[r²SCAN+U] Li2NiTcO4 (P2/c): magnetization M = 0.00 Bohr magnetons per atom
[r2SCAN] GdRhSb (Pnma): formation energy per atom = -1.07 eV/atom
[r²SCAN+rVV10] Eu₂SiO₄ (C2/m): maximum local magnetic moment = 6.70 μ_B, magnetisation μ0M = 1.71 T, energy of the lowest non-ferromagnetic order relative to the ferromagnetic state = 3 meV per magnetic atom; vs measured: Eu2SiO4 (P21/c): ordered moment 6.45 μB (for Eu, saturation magnetization per Eu ion); Eu2SiO4 (orthorhombic, Pnma): saturation moment per atom 1.86 μB (single crystal, 0 K)
[HSE06+D3] VOF₃ (Imm2): calculated electronic band gap = 5.19 eV